compound; space group; case; theory; mean atomic volume [Å^3/atom]; measured
Li4AgInSn2; R-3m; +0.75% uniaxial strain along [11-20]; PET-OMat-S (machine-learned potential); 19; -
TiMn2 Laves phase; -; (0001) biaxial strain, ε = +1.2%; MACE-MPA-0 (machine-learned potential); 13; unstrained TiMn2 (P63/mmc): volume 13.27 Å³/atom (diffraction)
AlVO4 (aluminum orthovanadate); I4_1/a, no. 88; -; PET-OMAD-S (machine-learned potential); 10; -
Sn2Si4C3Ge3; P3m1, no. 156; -; r2SCAN meta-GGA; 18; -
TiWCB; R3m; -; r2SCAN meta-GGA; 11; -
NaVNbO4; C2; -; PBE+U; 13; -
Ge (germanium); R-3m, no. 166; -; r²SCAN+rVV10; 23; Ge (Fd-3m): volume 22.63 Å³/atom (298 K, diffraction)
VGe3; Pm-3n, no. 223; -; DFT (PBEsol); 16; -